Calculated properties

With HSEsol, we obtain for the (001) facet of monoclinic HfO2 (P21/c, No. 14) (10.3 Å film) a valence band maximum below the vacuum level of 8.3 eV.

With vdW-DF-C09, we obtain for the (11-20) facet of MgCaSi (P-6m2, No. 187) (4.6 Å film) a vacuum work function of 2.5 eV.

Calculations on a sheet of 1T-TiSe2 (P-3m1) (2 layers) with PBE+D2 yield a vacuum work function of 5.4 eV.

With PBE, we obtain for SnZnF6 (Pm, No. 6) a cell parameter a of 4.201 Å, a b of 5.688 Å and a lattice constant c of 5.049 Å.

Calculations on VHfTi2O8 (Pm, No. 6) with PBE (remark: doubtful: the gap is so narrow that the bands may be inverted) yield a harmonic mean of the directional hole effective masses of 4.886 m₀.

Calculations on Sb2STe2 (R3m, No. 160) with PBE+D3(BJ) yield a cell parameter a of 4.138 Å, a lattice constant c of 28.60 Å, a theoretical density of 6.236 g/cc, a nearest-neighbor distance averaged over all atoms of 2.894 Å and an average layer-to-layer distance of 9.533 Å.

With HSE06+D3(BJ), we obtain for the (100) facet of Nb2S5 (C2, No. 5) (7.8 Å film) a calculated band gap E_g of 1.8 eV.

With HSE06@PBE, we obtain for a two-dimensional (2D) nanosheet of Ga2TeSe (P3m1, No. 156) (1 layer) a calculated band gap E_g of 1.9 eV. Measurements on GaTe0.5Se0.5 (alloy, monoclinic, C2/m) find a band gap of 1.8 eV (nanostructure, photoluminescence).

Calculations on the (100) surface of TaNbN2 (Imm2) (8.9 Å film) with PBE yield a nearest-neighbor distance averaged over all atoms of 2.158 Å, a distance between the top and bottom atomic planes of the slab of 7.247 Å and a minimum distance between any two atoms of 2.050 Å.

With AM05, we obtain for a sheet of CdTiBr6 an electron affinity χ of 5.5 eV.

Calculations on the (001) surface of rock-salt SrO (Fm-3m) (10.4 Å film) with PBE yield a nearest-neighbor distance averaged over all atoms of 2.518 Å, a distance between the top and bottom atomic planes of the slab of 7.740 Å and a minimum distance between any two atoms of 2.505 Å.

Calculations on the (100) facet of Al3PAs2 (I-4m2, No. 119) (9.9 Å film) with HSE06@PBE yield a calculated band gap E_g of 1.5 eV.

Calculations on InB5As6 (Pm, No. 6) with PET-OMat-S (machine-learned potential) yield an atomic volume of 16 Å³/atom.

Calculations on the Vac_Y[0] defect in YCaNa3Se4 (P-43m, No. 215) (36-atom cell) with r2SCAN yield a calculated maximum bandgap in the neighbourhood of the Fermi energy of 3.060 eV and a calculated energy of the lowest unoccupied state relative to the highest occupied state of 0.000 eV.

Calculations on Sc2Al2SiO8 (Cm) with PBE yield an E_form of -3.0 eV/atom.

Calculations on a (11-20)-oriented slab of ZnCd (about 9 Å thick, with Mg for the outermost Cd) with PBE (remark: doubtful) yield a D(E) averaged from about 0.2 eV below to about 0.2 eV above E_F of 0.461 states/eV per atom.

Calculations on a neutral Li interstitial in MgHfTa2O8 (P2) (24-atom cell) with PBE yield a greatest distance moved by any host atom of 0.161 Å.

With PBE, we obtain for the Vac_In[0] defect in In2GeSiO7 (Cm, No. 8) (33-atom cell) a cell spin magnetic moment of 2.999 μ_B and a largest on-site spin moment of 0.347 μ_B.

Calculations on A15 Ta3Ge with SCAN yield a calculated band gap E_g of 0.0 eV. Experiment gives it a band gap of 0 eV (A15 (Cr3Si type), a metal, no gap).

With PBEsol, we obtain for the (100) facet of SiO2 (P21, No. 4) (4.4 Å film) a valence band maximum below the vacuum level of 8.4 eV. Experiment gives SiO2 (amorphous) an ionisation energy of 9.4 eV.

Calculations on a (100) film of CaSi (about 11 Å thick, with Y for the outermost Ca) with PBEsol yield a vacuum work function of 3.8 eV.

Calculations on a two-dimensional (2D) nanosheet of WS2 (P63/mmc, No. 194) (2 layers) with PBE yield a calculated minimum direct band gap of 1.880 eV. Experiment gives bulk WS2 (P63/mmc) a smallest direct gap of 1.97 eV (spectroscopic ellipsometry).

Calculations on AlN (F-43m, No. 216) with GW (G₀W₀@PBE) yield a calculated band gap E_g of 4.8 eV. Experiment gives it a band gap of 5.34 eV (zinc blende, indirect).

With LDA, we obtain for the (010) facet of Sc2YLaO6 (Cm, No. 8) (5.1 Å film) a valence band maximum below the vacuum level of 4.5 eV.